* Pt2Ru3 (I4/mmm), -0.8% biaxial strain in the (001) plane: GGA-PBE volume per atom 14.4 Å³/atom
* Nb2CSi (Pmmn): DFT-LDA density of states within about 0.2 eV of the Fermi energy 0.598 states/eV per atom
* HgSe2 (Pa-3): DFT-LDA density of states within about 0.4 eV of the Fermi energy 0.230 states/eV per atom, arithmetic mean of the Voigt and Reuss shear moduli 5.89 GPa, aggregate Young's modulus Y (VRH) 17.11 GPa, elastic stiffness coefficient c11 60.59 GPa, elastic stiffness coefficient c12 59.28 GPa, elastic stiffness coefficient c44 16.63 GPa
* Ba2SnTiO6 (Amm2), [010] axis strained uniaxially by +1.5%: GGA-PBE calculated Eg 2.08 eV
* MgZn5O6 (Cm), ε_biax = -1.2% in the (001) plane: GGA-PBE maximum distance from Zn to its first-shell neighbors 2.008 Å, out-of-plane strain normal to (001) 1.131 %
* SnO2 (P42/nmc): GGA-PBE (remark: doubtful) hole effective mass mh* harmonically averaged over directions 1.078 m_0
* PdPTe (Cm): MACE-MPA-0 (machine-learned potential) (remark: doubtful: it relaxed to a cell whose proportions differ from the given one's by over 8%) minimum optical phonon frequency ω_min at the Γ point (imaginary modes negative) 63.09 1/cm
* AlBP2 (R3m), under an applied pressure of 4.5 GPa: AM05 volume per atom 15.4 Å³/atom
* BaPbLaPO6 (F-43m), ε_biax = +2% in the (001) plane: AM05 calculated Eg 2.69 eV
* Bi2TiAlO6 (Fm-3m): SevenNet-l3i5 (machine-learned potential) volume per atom 11.6 Å³/atom
* AlVC2 (P3m1), [0001] axis strained uniaxially by +1%: GGA-PBEsol (remark: doubtful: the average over energy may be far from the value at the Fermi level itself, and can even change the other way) density of states within about 0.4 eV of the Fermi energy 0.355 states/eV per atom, spin polarization near the Fermi level 8.96 %
* rock-salt niobium(IV) carbide: GGA-PBE volume per atom 11.2 Å³/atom [lab value: volume 11.16 Å³/atom (diffraction)]
* SiZrO4 (P-4m2): MACE-MPA-0 (machine-learned potential) volume per atom 10.6 Å³/atom [lab value: SiZrO4 (I41/amd): volume 10.99 Å³/atom (diffraction)]
* MgZnO2 (Pmmn): HSE06@PBE calculated Eg 3.67 eV [lab value: Mg0.5Zn0.5O (alloy): band gap 4.5 eV (film)]
* Li2RhGa (F-43m): r2SCAN+rVV10 density of states within about 0.2 eV of the Fermi energy 0.310 states/eV per atom, average vF 8.250 10⁵ m/s
* ZrTiN (Cmmm), +2% strain along [010], no Poisson relaxation: GGA-PBE mean nearest-neighbour distance 2.166 Å, smallest first-neighbour distance of nitrogen 2.110 Å, maximum distance from N to its first-shell neighbors 2.289 Å
* CrFe3O6 (R3), cell parameters taken from TiFe3O6: GGA-PBE calculated Eg 0.00 eV
* Fe2Au3 (I4/mmm): r²SCAN density of states within about 0.2 eV of the Fermi energy 0.556 states/eV per atom, largest atomic spin magnetic moment 3.208 μB
* HfZr (P-6m2): rSCAN calculated Eg 0.00 eV
* KGaSiO4 (P63): SCAN hole effective mass mh* harmonically averaged over directions 2.550 m_0
* NiO (nickel monoxide) (R-3m): DFT-LDA volume per atom 8.4 Å³/atom [lab value: NiO (Fm-3m): volume 9.12 Å³/atom (diffraction)]
* zinc-blende CdTe (F-43m), -4.5% uniaxial strain along [111]: PET-MAD-S 1.6 (machine-learned potential) total energy per atom referenced to zero strain 10.11 meV per atom, uniaxial stress (tension positive) -2.071 GPa
* Ag2PbSnSe4 (I-4): PET-OMat-S (machine-learned potential) volume per atom 31.4 Å³/atom
* CsTlAs2F12 (P-1): HSE06@PBE calculated Eg (direct) 6.526 eV
* Ba2Sr2MoRuO8 (Amm2), ε_biax = -1% in the (001) plane: SevenNet-l3i5 (machine-learned potential) total energy per atom referenced to zero strain 2.223 meV per atom, half-trace of the in-plane stress tensor (compression negative) -2.383 GPa
* Nb (niobium metal): CHGNet 0.3.0 (machine-learned potential) longitudinal wave velocity of the polycrystalline aggregate 4.161 km s⁻¹, transverse wave speed cT in a polycrystalline solid 1.073 km s⁻¹, Debye characteristic temperature from elastic data 137.9 K [lab value: longitudinal speed of sound 4.92 km/s (polycrystal, 293 K), transverse speed of sound 2090 m/s, Debye temperature 275 K (bcc, calorimetric, approximate)]
* Al2Cu (P4/mmm): EAM (force field) volume per atom 17.3 Å³/atom [lab value: Al2Cu (I4/mcm): volume 14.96 Å³/atom (diffraction)]
* ZnFe2Se4 (Fd-3m): r²SCAN (remark: not the ground state) total magnetic moment per atom 0.70 μ_B/atom
* CdCoS2 (R3m): r²SCAN density of states within about 0.2 eV of the Fermi energy 0.242 states/eV per atom, average vF 2.084 10⁵ m/s, spin polarization near the Fermi level -24.37 %, largest atomic spin magnetic moment 2.378 μB
* WMoTe4, free-standing 2D crystal: HSE electron affinity χ 3.62 eV
* Cd7Ge (P4/mmm), cell parameters taken from Cd7Sn: r²SCAN mean nearest-neighbour distance 3.164 Å, average of the 12 shortest interatomic distances from the Ge site 3.164 Å
* CoPtPd2Si4 (Pm): MACE-MPA-0 (machine-learned potential) bulk modulus 167 GPa